Heusler MnCo2Ge was studied in BEEF-vdW, where its near-Fermi-level density of states (DOS, window half-width ≈ 0.4 eV) equals 0.356 states/eV per atom, its spin polarization around the Fermi energy equals 75.06 % and its highest spin magnetic moment among all atomic sites equals 3.032 μ_B. In the lab, it shows an ordered moment of 3.25 μB (for Mn, XMCD).
Within PBEsol, substitutional tellurium on the iodine site in cubic Cs2TaI6 (No. 225) (1 in 24) is found to have a near-Fermi-level density of states (DOS, window half-width ≈ 0.4 eV) of 0.625 states/eV per atom.
Substitutional indium on the zinc site (site 1 of 3) in orthorhombic Ba2PdZn4Ge3 (No. 21) (1 in 12) was studied in r2SCAN, where its near-Fermi-level density of states (DOS, window half-width ≈ 0.4 eV) equals 0.248 states/eV per atom.
Ni2Pt2TiSi3 (P2) was studied in SOGGA, where its near-Fermi-level density of states (DOS, window half-width ≈ 0.4 eV) equals 0.559 states/eV per atom.
Within PBEsol, a neutral manganese-on-cobalt antisite (next to 6 Fe and 2 Mn) in orthorhombic MnFe5Co6 (No. 71) (24-atom cell) is found to have a near-Fermi-level density of states (DOS, window half-width ≈ 0.4 eV) of 0.799 states/eV per atom, a spin polarization around the Fermi energy of -15.86 %, a total spin magnetic moment of the cell of 53.23 μ_B and a highest spin magnetic moment among all atomic sites of 2.848 μ_B.
Within HSE06, a neutral zinc-on-gallium antisite in tetragonal Cu9ZnGa2 (No. 123) (48-atom cell) is found to have a near-Fermi-level density of states (DOS, window half-width ≈ 0.4 eV) of 0.219 states/eV per atom.
Substitutional antimony on the tellurium site in rhombohedral Sc2GeTe (No. 160) (1 in 7) was studied in vdW-DF3-opt1, where its near-Fermi-level density of states (DOS, window half-width ≈ 0.4 eV) equals 0.398 states/eV per atom.
Within HSE06, orthorhombic PuOsB4 (No. 65) (remark: not the ground state) is found to have a near-Fermi-level density of states (DOS, window half-width ≈ 0.4 eV) of 0.114 states/eV per atom, a spin polarization around the Fermi energy of 17.45 % and a highest spin magnetic moment among all atomic sites of 4.421 μ_B.
Within HSE06, hexagonal LaAu3 (No. 194) is found to have a near-Fermi-level density of states (DOS, window half-width ≈ 0.4 eV) of 0.335 states/eV per atom, a Voigt–Reuss–Hill shear modulus of 23.66 GPa, a Young's modulus E in the Hill approximation of 64.84 GPa, an elastic stiffness coefficient c11 of 94.76 GPa, an elastic stiffness coefficient c12 of 63.26 GPa and an elastic stiffness coefficient c13 of 79.23 GPa.
Within HSE06, substitutional antimony on the arsenic site in tetragonal La2AsSe (No. 141) (1 in 8) is found to have a near-Fermi-level density of states (DOS, window half-width ≈ 0.4 eV) of 0.328 states/eV per atom.
Within r2SCAN, substitutional tin on the magnesium site (next to 1 Mg, 3 Ru and 12 Zn) in trigonal Mg3RuZn8 (No. 156) (1 in 9) is found to have a near-Fermi-level density of states (DOS, window half-width ≈ 0.4 eV) of 0.246 states/eV per atom.
Within HSE12, cubic Co4AgSe8 (No. 216) is found to have a near-Fermi-level density of states (DOS, window half-width ≈ 0.4 eV) of 0.316 states/eV per atom.
The neutral gold vacancy in hexagonal AuCu3 (No. 194) (24-atom cell) was studied in LDA, where its near-Fermi-level density of states (DOS, window half-width ≈ 0.4 eV) equals 0.322 states/eV per atom.
Substitutional indium on the antimony site in cubic Pt6CuSb (No. 225) (1 in 4) was studied in GAM, where its near-Fermi-level density of states (DOS, window half-width ≈ 0.4 eV) equals 0.808 states/eV per atom.
Within LDA, monoclinic Fe2Rh4Pt3 (No. 12) (remark: not the ground state) is found to have a near-Fermi-level density of states (DOS, window half-width ≈ 0.4 eV) of 1.323 states/eV per atom, a spin polarization around the Fermi energy of 4.60 % and a highest spin magnetic moment among all atomic sites of 2.674 μ_B.
Within r2SCAN+D4+SOC, the neutral indium vacancy (site 1 of 3) in monoclinic In3Al5P6Sb2 (No. 8) (48-atom cell) is found to have a near-Fermi-level density of states (DOS, window half-width ≈ 0.4 eV) of 0.166 states/eV per atom.
Within HSE06, Sc5ZrRu6 (C2/m) is found to have a near-Fermi-level density of states (DOS, window half-width ≈ 0.4 eV) of 0.482 states/eV per atom.
The neutral aluminum vacancy (14-fold site) in tetragonal HfTiCo2Cu2Al2 (No. 115) (32-atom cell) was studied in r2SCAN, where its near-Fermi-level density of states (DOS, window half-width ≈ 0.4 eV) equals 0.659 states/eV per atom.
Pd substituting for Pt (site 1 of 2) in NbPt3 (I4/mmm) (6.67% Pd) was studied in vdW-DF3-opt2, where its near-Fermi-level density of states (DOS, window half-width ≈ 0.4 eV) equals 0.558 states/eV per atom.
W substituting for Mn in TiVCrMn (P4mm) (1 in 8) was studied in PBEsol, where its near-Fermi-level density of states (DOS, window half-width ≈ 0.4 eV) equals 1.135 states/eV per atom.
Within HISS, TaPdCu4 (F-43m) is found to have a near-Fermi-level density of states (DOS, window half-width ≈ 0.4 eV) of 0.346 states/eV per atom.
Within HSE06, Zn substituting for Cu in Mg4La2PtCu (Amm2) (1 in 4) is found to have a near-Fermi-level density of states (DOS, window half-width ≈ 0.4 eV) of 0.480 states/eV per atom.
Within PBEsol, the neutral chromium vacancy in tetragonal CrPd2Au (No. 123) (32-atom cell) is found to have a near-Fermi-level density of states (DOS, window half-width ≈ 0.4 eV) of 1.000 states/eV per atom, a spin polarization around the Fermi energy of 61.91 %, a total spin magnetic moment of the cell of 21.53 μ_B and a highest spin magnetic moment among all atomic sites of 3.221 μ_B.
Within HSEsol, tetragonal CaPdPtGe2 (No. 119) is found to have a near-Fermi-level density of states (DOS, window half-width ≈ 0.4 eV) of 0.399 states/eV per atom.
Within optPBE-vdW, cubic SrLaAuGe (No. 216) is found to have a near-Fermi-level density of states (DOS, window half-width ≈ 0.4 eV) of 0.326 states/eV per atom.
Within TM, Ge substituting for As (9-fold site) in SrRh6As4 (P-6m2) (1 in 12) is found to have a near-Fermi-level density of states (DOS, window half-width ≈ 0.4 eV) of 0.477 states/eV per atom.
rhombohedral Mg8LaSb6 (No. 148) was studied in WC, where its near-Fermi-level density of states (DOS, window half-width ≈ 0.4 eV) equals 0.206 states/eV per atom.
Within PBEsol, Co substituting for Zn (4-fold site) in Sr2Au4Zn3Ga (C222) (1 in 9) is found to have a near-Fermi-level density of states (DOS, window half-width ≈ 0.4 eV) of 0.507 states/eV per atom, a spin polarization around the Fermi energy of -14.37 %, a total spin magnetic moment of the cell of 1.256 μ_B and a highest spin magnetic moment among all atomic sites of 1.553 μ_B.
Within MS-PBEl, a neutral Ta vacancy in Hf2Ta2NbC5 (I4/mmm) (50-atom cell) is found to have a near-Fermi-level density of states (DOS, window half-width ≈ 0.4 eV) of 0.234 states/eV per atom.
Within r2SCAN, substitutional indium on the magnesium site in cubic MgPd2Ga (No. 225) (1 in 8) is found to have a near-Fermi-level density of states (DOS, window half-width ≈ 0.4 eV) of 0.369 states/eV per atom.
Within r2SCAN, substitutional aluminum on the cobalt site in tetragonal ZrNbCoSi2 (No. 119) (1 in 5) is found to have a near-Fermi-level density of states (DOS, window half-width ≈ 0.4 eV) of 0.574 states/eV per atom, a spin polarization around the Fermi energy of -4.07 %, a total spin magnetic moment of the cell of 9.135 μ_B and a highest spin magnetic moment among all atomic sites of 1.618 μ_B.
Within rev-vdW-DF2, the neutral tungsten vacancy (site 2 of 4) in rhombohedral TaW4S9Te (No. 160) (45-atom cell) is found to have a near-Fermi-level density of states (DOS, window half-width ≈ 0.4 eV) of 0.231 states/eV per atom.